PET-OMat-S (machine-learned potential) predicts that rock-salt SnSe (ε_[001] = +0.75%, uniaxial) has a volume of 27.9 Å3/atom. As measured, unstrained SnSe (Fm-3m) has a volume of 27.27 Å³/atom (diffraction).
rVV10 gives Zr2Ti2CN3 (R3m) a density of states within about 0.2 eV of the Fermi energy of 0.361 states/eV per atom.
AM05 predicts that Zn2TiMnO6 (P4/mmm) (remark: not the ground state; doubtful: it includes the strain energy of another functional's geometry) has a ΔE$_{f}$ of -1.56 eV per atom.
r²SCAN predicts that rutile TiO2 (P42/mnm) (+1.5% biaxial strain in the (100) plane) has an energy relative to the unstrained structure of 5.066 meV atom⁻¹ and a mean in-plane stress σ$_{∥}$ (positive = tensile) of 5.234 GPa.
GGA-PBEsol gives TiNb$_{3}$Ru$_{4}$ (Cmmm, orthorhombic) (ε_[100] = -1%, uniaxial) a density of states within about 0.2 eV of the Fermi energy of 1.043 states/eV per atom.
LDA predicts that TiSi$_{2}$C$_{3}$ (I-4m2, tetragonal) has a lowest ω$_{opt}$(Γ) (< 0 if imaginary) of 212.2 cm-1.
SevenNet-0 (machine-learned potential) gives CeOSe (F-43m, cubic) (lattice fixed to that of CeOS) a c$_{11}$ of 179.0 GPa, a c$_{12}$ of 101.5 GPa and a c$_{44}$ of -3174 GPa.
r²SCAN predicts that Cd2Zn2Se3Te (Cm) has a cell parameter a of 15.63 angstrom, a lattice constant b of 4.225 angstrom, a unit-cell edge length c of 7.378 angstrom, a mass per unit volume of 5.512 g/cm³, an average nearest-neighbor distance of 2.550 angstrom and an angle between the a and c axes of the conventional cell of 117.1 deg.
GGA-PBE gives ordered In$_{0.5}$Al$_{0.5}$Sb (P3m1, trigonal) a conduction-band effective mass of 0.13 m_e.
GGA-PBEsol predicts that Ge2SeTe (P4/mmm) has a ΔE$_{f}$ of -0.14 eV per atom.
GGA-PBE gives Be$_{3}$MgS$_{2}$Te$_{2}$ (R3m, rhombohedral) a bulk modulus B of 61 GPa.
GGA-PBEsol gives Mn$_{6}$Pt$_{5}$Cu (Pmmm, orthorhombic) a density of states within about 0.4 eV of the Fermi energy of 0.574 states/eV per atom, a spin polarization around the Fermi energy of -21.62 % and a highest spin moment of any atom of 3.814 Bohr magnetons.
LDA predicts that ilmenite-type MgGeO$_{3}$ (R-3, rhombohedral) has a volume of 9.5 Å3/atom. Experiment gives MgGeO3 (R-3) a volume of 9.67 Å³/atom (diffraction).
r²SCAN predicts that Na2La2Sn3O10 (I4/mmm) has a mass per unit volume of 5.853 g/cm³, an average nearest-neighbor distance of 2.086 angstrom, a cell parameter a of 3.979 angstrom, a unit-cell edge length c of 30.10 angstrom and an average first-shell bond length around the Sn site of 2.022 angstrom.
GW (G0W0@PBE) predicts that RbBiF$_{6}$ (R-3, rhombohedral) has a theoretical bandgap of 6.76 eV.
GGA-PBEsol gives VSn$_{2}$ (Fddd, orthorhombic) (ε_[010] = +1.6%, uniaxial) a volume of 19.8 Å3/atom. As measured, unstrained VSn2 (Fddd) has a volume of 20.24 Å³/atom (diffraction).
GGA-PBEsol predicts that Ge$_{7}$Si$_{5}$ (Cm, monoclinic) has a minimum distance from Ge to its nearest neighbors of 2.403 angstrom and a maximum first-shell Ge–neighbour separation r$_{max}$ of 2.462 angstrom.
PET-OMat-S (machine-learned potential) predicts that ZrHfSiGe (Pmm2, orthorhombic) has a ΔE$_{f}$ of -0.52 eV per atom.
optB88-vdW predicts that HfTiO4 (Pmmn) (at 2 GPa) has a volume of 10.5 Å3/atom.
r2SCAN+rVV10 gives Bi$_{2}$TiInO$_{6}$ (Amm2, orthorhombic) a density of states within about 0.2 eV of the Fermi energy of 0.322 states/eV per atom.
GGA-PBEsol predicts that K$_{2}$CuPCl$_{6}$ (Fm-3m, cubic) has a longitudinal wave velocity of the polycrystalline aggregate of 4.731 km s⁻¹, an isotropic aggregate V$_{S}$ of 2.420 km s⁻¹ and a Debye temperature from elastic constants of 284.7 K.
GGA-PBE predicts that Li$_{2}$NiAlO$_{4}$ (C2/m, monoclinic) ((001) biaxial strain, ε = -0.75%) has a density of states within about 0.2 eV of the Fermi energy of 0.266 states/eV per atom, a spin polarization around the Fermi energy of 100 % and a highest spin moment of any atom of 0.775 Bohr magnetons.
r²SCAN predicts that ordered W$_{0.5}$Mo$_{0.5}$Co$_{3}$ (P-6m2, hexagonal) (remark: doubtful: it includes the strain energy of another functional's geometry) has a ΔE$_{f}$ of 0.10 eV per atom.
HSE06@PBE predicts that MgBe$_{2}$P$_{2}$ (P-3m1, trigonal) has a theoretical minimum direct band gap of 3.560 eV.